[DFT (r2SCAN)] GaAl4Sb5 [Imm2]: energy of formation = -0.26 eV per atom
[hybrid DFT (HSE06)] MnYCsSe₃ [Cmcm]: computed least direct gap = 3.07 eV, computed band gap with spin-orbit coupling = 3.03 eV
[DFT (r2SCAN)] SnAu₂Pd₅(112) surface [I4/mmm]: surface energy = 1.45 J/m²
[diffusion Monte Carlo on cohesion (with LDA's fixed nodes, against r²SCAN+rVV10)] ordered Sr₀.₈Ca₀.₂Cl₂ [Immm]: correction by diffusion Monte Carlo to the cohesive energy = -0.15 eV per atom
[DFT (r2SCAN)] cubic antiperovskite Mg₃PN: bulk modulus = 100 GPa
[the RPA on formation and cohesion (on r²SCAN's orbitals)] W₂Si [Fddd]: cohesive energy by the RPA = 7.22 eV per atom, formation energy by the RPA = -0.113 eV per atom
[DFT (r2SCAN)] Ca₂MgC₃O₉(0001) surface [P31c]: surface energy = 0.80 J/m²
[hybrid DFT (HSE06)] ordered Sb₂Se₁.₅S₁.₅ [Pmc2₁]: computed band gap = 1.49 eV [lab value: Sb2Se1.5S1.5 (alloy, Pnma): band gap 1.33 eV (nanostructure, optical absorption)]
[DFT (r2SCAN)] Th₃GeSi [Cmmm]: volume = 26.1 Å³ per atom
[DFT (r2SCAN)] Sc₂Cu₂Sr₃O₅S₂(001) surface [I4/mmm]: surface energy = 0.74 J/m²
[diffusion Monte Carlo on cohesion (with LDA's fixed nodes)] Ca2(CO3)F2 [Pbcn]: cohesive energy by diffusion Monte Carlo = 5.77 eV per atom
[r²SCAN+U] Mn₃As₂O₈ [P2₁/c] (remark: the magnetic order is undecided): largest atomic moment = 4.21 μB, magnetisation = 0.00 T, lead of parallel spins over the best other order = -9 meV per magnetic atom